PET-OMat-S (machine-learned potential) gives full-Heusler ZrCo2Ga (under biaxial strain of +2% in the (001) plane) an energy difference ΔE with respect to the unstrained lattice of 7.925 meV per atom and a mean in-plane stress (negative in compression) of 4.465 GPa.
SCAN predicts that K2TiPoO6 in Fm-3m, no. 225 (remark: doubtful: the gap is so narrow that the bands may be inverted) has an electron effective mass m* of 0.33 m0.
DFT (PBEsol) predicts that TiGaF6 in R-3 has a near-Fermi-level density of states (DOS, window half-width ≈ 0.2 eV) of 0.743 states/eV per atom, a spin polarisation near the Fermi level of 100 %, a G_VRH of 30.20 GPa, a VRH Young's modulus of 66.90 GPa, a second-order elastic constant C11 of 62.15 GPa and a second-order elastic constant C12 of -15.52 GPa.
rev-vdW-DF2 predicts that SnGeSSe in P21/m (-2% biaxial strain in the (001) plane) has an atomic volume of 23.4 Å3/atom.
vdW-DF3-opt1 gives NbF4 in I4/mmm (+2% biaxial strain in the (001) plane) a near-Fermi-level density of states (DOS, window half-width ≈ 0.2 eV) of 0.628 states/eV per atom, an energy difference ΔE with respect to the unstrained lattice of 9.014 meV per atom and a mean in-plane stress (negative in compression) of 5.522 GPa.
GAM gives Cs2AgCl in Cmcm, no. 63 a formation enthalpy of -0.94 eV/atom.
DFT (r2SCAN) predicts that Mo3Au5 in Pmm2, no. 25 has a near-Fermi-level density of states (DOS, window half-width ≈ 0.2 eV) of 0.448 states/eV per atom.
rVV10 predicts that epsilon-indium(II) selenide has a formation enthalpy of -0.48 eV/atom. Experimentally, InSe (R3m) has a formation enthalpy of -118 kJ/mol (powder, 298 K, standard enthalpy from Barin's thermochemical tables).
PET-OMat-S (machine-learned potential) gives Zr2Fe2Cu in C2/c a formation enthalpy of -0.11 eV/atom.
AM05 gives Ru2PtAgAl6 in Amm2, no. 38 (remark: doubtful: it includes the strain energy of another functional's geometry) a formation enthalpy of -0.57 eV/atom.
PET-OMat-S (machine-learned potential) gives MnNi5In4 in P4/mmm, no. 123 an atomic volume of 14.9 Å3/atom.
DFT (PBEsol) gives GdOCl in P4/nmm (-3% uniaxial strain along [001]) an atomic volume of 16.7 Å3/atom.
GLLB-SC predicts that Zn2SSe in R3m, no. 160 (P = 4.5 GPa) has an electron effective mass m* of 0.17 m0.
rMS-RPBEl gives Y3Pd2In3 in P-62m, no. 189 (under biaxial strain of -2.4% in the (0001) plane) an atomic volume of 23.3 Å3/atom.
DFT (r2SCAN) gives PbHfS3 in R-3, no. 148 (+0.75% [11-20]/[0001] shear strain) a theoretical minimum vertical band gap of 2.068 eV.
PET-OMat-S (machine-learned potential) gives PbZn4Se2Te3 in I-4m2 a second-order elastic constant C11 of 67.24 GPa, a second-order elastic constant C12 of 17.93 GPa, a second-order elastic constant C13 of 33.92 GPa, a second-order elastic constant C33 of 64.53 GPa and a second-order elastic constant C44 of -188.7 GPa.